Calculations on SrCa5O6 (space group #12) with RS-DDH yield a calculated energy gap of 6.00 eV. Calculations on the (100) surface of YPd2Ge2 (space group I4/mmm) (4.2 Å film) with r²SCAN+SOC yield a calculated energy gap of 0.00 eV. Calculations on a (11-20)-oriented Ga4BAs3Sb2 surface (space group #160) (4.0-Å-thick slab) with HISS yield a calculated energy gap of 2.18 eV. Calculations on a (010)-oriented film of Ta2NbAsP2 (film thickness ca. 15 Å, Miller–Bravais indices {10-10} in the hexagonal parent, V substitution at the outermost Ta positions) with HSE06 yield a calculated energy gap of 0.00 eV. Calculations on a nanosheet of In5GaTeSe5 (space group #8) (1-layer-thick film) with HISS yield a calculated energy gap of 2.46 eV. Calculations on Na3BaCa2Sb2Bi (space group #38) with HSE12s yield a calculated energy gap of 1.17 eV. With HISS, we obtain for a (010)-oriented ordered Mg0.5Zn0.5Se0.75Te0.25 surface (space group #8) (4.2-Å-thick slab) a calculated energy gap of 3.98 eV. With HISS+SOC, we obtain for CuSe2Cl (space group P21/c) a calculated energy gap of 1.90 eV. When it is measured, the optical gap is 1.6 eV (single crystal, 298 K, spectral reflectance). With r²SCAN, we obtain for CsBH4 (space group #216) a calculated energy gap of 6.10 eV. Calculations on La3In2Ga2 (space group #12) with HSE12 yield a calculated energy gap of 0.00 eV. Calculations on a (001)-oriented CoGe surface (space group #62) (6.0-Å-thick slab) with HISS yield a calculated energy gap of 0.00 eV. Experiment gives bulk CoGe (P213) a band gap of 0 eV (metallic, no gap). With HSE06, we obtain for a (010)-oriented Sr2PtZn surface (space group #11) (6.6-Å-thick slab) a calculated energy gap of 0.00 eV. Calculations on a (10-10)-oriented film of RuB (approximately 12 Å thick, with Ga on the outermost B sites) with HSEsol yield a calculated energy gap of 0.00 eV. With r²SCAN, we obtain for a (100)-oriented CsRbTlSb surface (space group #44) (9.2-Å-thick slab) a calculated energy gap of 0.63 eV. With LDA, we obtain for a (10-10)-oriented YGa3Al2 surface (space group #164) (7.8-Å-thick slab) a calculated energy gap of 0.00 eV. With HSE06+D3(BJ), we obtain for TaMo3ReS10 (space group #8) a calculated energy gap of 0.54 eV. With HSE06, we obtain for Sc5SiS5 (space group #12) a calculated energy gap of 0.00 eV. Calculations on a (001)-oriented film of La3Y2Au3 (around 11 Å in thickness, indices relative to the ordered structure's axes) with PBEsol yield a calculated energy gap of 0.00 eV. Calculations on a (11-20)-oriented ordered Mg0.25Cd0.5Hg0.25Te surface (space group #160) (4.6-Å-thick slab) with HISS yield a calculated energy gap of 2.94 eV. Calculations on a (110)-oriented Hf3Fe2Cu surface (space group #123) (10.9-Å-thick slab) with MVS yield a calculated energy gap of 0.00 eV. With HISS, we obtain for a (10-10)-oriented RbKNaSb surface (space group #164) (4.9-Å-thick slab) a calculated energy gap of 0.65 eV. Calculations on a (110)-oriented Hf5C4N surface (space group #87) (10.3-Å-thick slab) with HSE06 yield a calculated energy gap of 0.00 eV. With HSE12s, we obtain for a (010)-oriented ordered Cd0.4Hg0.4Zn0.2S surface (space group #8) (8.1-Å-thick slab) a calculated energy gap of 2.31 eV. With HSE06, we obtain for TiTa2NbMo4 (space group #166) a calculated energy gap of 0.00 eV.